Sn₂SSe₃ (Pc)
functional: r2SCAN+D3(BJ)
mean atomic volume: 25 Å^3/atom

Li4Sc2BiSbS8 (P-1)
functional: PBEsol
mean atomic volume: 19 Å^3/atom

carbon (Fmmm)
functional: rev-vdW-DF2
mean atomic volume: 9 Å^3/atom
expt.: volume = 8.74 Å³/atom (diffraction)

In₂Al₂GaAs₅ (C2)
functional: PBEsol
mean atomic volume: 25 Å^3/atom

In₂Al₃P₄As (R3m)
functional: PBEsol
mean atomic volume: 23 Å^3/atom

dicobalt carbide (Pnnm)
functional: PBE
mean atomic volume: 9 Å^3/atom
expt.: volume = 9.38 Å³/atom (diffraction)

rock-salt cesium iodide
functional: LDA
mean atomic volume: 51 Å^3/atom
expt.: CsI (Pm-3m): volume = 47.62 Å³/atom (diffraction)

HfZrTi₆N₈ (P2/m)
functional: GFN1-xTB (tight binding)
mean atomic volume: 9 Å^3/atom

PbSn₄Se₅ (I4/mmm)
functional: PBE
mean atomic volume: 28 Å^3/atom

TiHfCN (P4/mmm)
functional: PET-MAD-S 1.6 (machine-learned potential)
mean atomic volume: 11 Å^3/atom

TiVO₄ (I-4m2)
functional: MACE-MPA-0 (machine-learned potential)
mean atomic volume: 12 Å^3/atom

Zr₂PbSiO₈ (I-4m2)
functional: PBEsol
mean atomic volume: 12 Å^3/atom

GaAl₅As₆ (Pmm2)
functional: GFN1-xTB (tight binding)
mean atomic volume: 22 Å^3/atom

CoNiSi₂ (P2₁)
functional: PET-OMat-S (machine-learned potential)
mean atomic volume: 11 Å^3/atom

FeNi (P-6m2)
functional: EAM (force field)
mean atomic volume: 11 Å^3/atom
expt.: FeNi (P4/mmm): volume = 11.49 Å³/atom (diffraction)

CsBSe₃ (P2₁/c)
functional: PBE
mean atomic volume: 31 Å^3/atom
expt.: volume = 28.56 Å³/atom (diffraction)

Al₄As₃P (P-43m)
functional: PBEsol
mean atomic volume: 22 Å^3/atom

Ba₂HfZrS₃O₃ (Cmmm)
functional: PBE
mean atomic volume: 20 Å^3/atom

wurtzite SiGe (P6₃mc)
functional: PET-OMat-S (machine-learned potential)
mean atomic volume: 22 Å^3/atom

iron palladium (R-3m)
functional: PBEsol
mean atomic volume: 13 Å^3/atom

Ta₂Cr₃NbC₆ (Pmmm)
functional: PBEsol
mean atomic volume: 10 Å^3/atom

Sr₂Ca₂AsPBr₂ (I4/mmm)
functional: PET-OMAD-S+D3(BJ) (machine-learned potential)
mean atomic volume: 27 Å^3/atom

Ba4Sn2TiNbO12 (I4/mmm)
functional: PBE
mean atomic volume: 14 Å^3/atom

Ge2Sb2S5 (Cm)
functional: PBEsol
mean atomic volume: 22 Å^3/atom

AuCd-type MoPt
functional: PBE
mean atomic volume: 15 Å^3/atom

Au₃Bi₃In₂Sn (P3m1)
functional: PBE+D3(BJ)
mean atomic volume: 26 Å^3/atom

NiCu₂ (C2/m)
functional: EAM (force field)
mean atomic volume: 12 Å^3/atom

Si₂GeN₄ (P2₁/m)
functional: SevenNet-l3i5 (machine-learned potential)
mean atomic volume: 11 Å^3/atom

NaLi₃C₂O₆ (C2/m)
functional: PBE
remark: doubtful
mean atomic volume: 12 Å^3/atom

Al6As4SbP (C222)
functional: r²SCAN
mean atomic volume: 23 Å^3/atom

InScO₃ (R3c)
functional: MACE-MPA-0 (machine-learned potential)
mean atomic volume: 13 Å^3/atom

AlInSb₂ (P-4m2)
functional: PBEsol
mean atomic volume: 32 Å^3/atom